Simulation summary

1. CdZnS₂ in Pmn2₁: WC calculated minimum vertical band gap 1.275 eV
2. NiCuZnAl in F4̄3m: mBEEF volume 12.1 Å^3/atom
3. Nb₃WS₈ in C2/m: r2SCAN+D3(BJ) D(E) averaged from about 0.4 eV below to about 0.4 eV above EF 0.499 states/eV per atom, maximum phonon frequency at Γ (simulation cell) 407.0 1/cm
4. HfZrMoAu in P4mm, on the lattice of HfZrMoRh: PBEsol ρ(300 K) 22.5 μΩ cm
5. PNSe in P3₂: r2SCAN lowest ω_opt(Γ) (< 0 if imaginary) 61.95 1/cm, orientationally averaged electronic relative permittivity εr,∞ 6.499, static refractive index n(0) averaged over directions 2.549, birefringence (ne − no) -0.018
6. Y₂O₃ in C2/m: r2SCAN volume 13.5 Å^3/atom; vs observed: Y2O3 (Ia-3): volume = 14.87 Å³/atom (diffraction)
7. NaScIn2Cl6 in R3: EV93 (remark: doubtful) electron effective mass 3.98 m_e
8. NaLi2Ac3Sb3H3 in R3: MACE-MPA-0 (machine-learned potential) polycrystalline shear wave velocity 2.322 km/s, ΘD (elastic) 275.0 K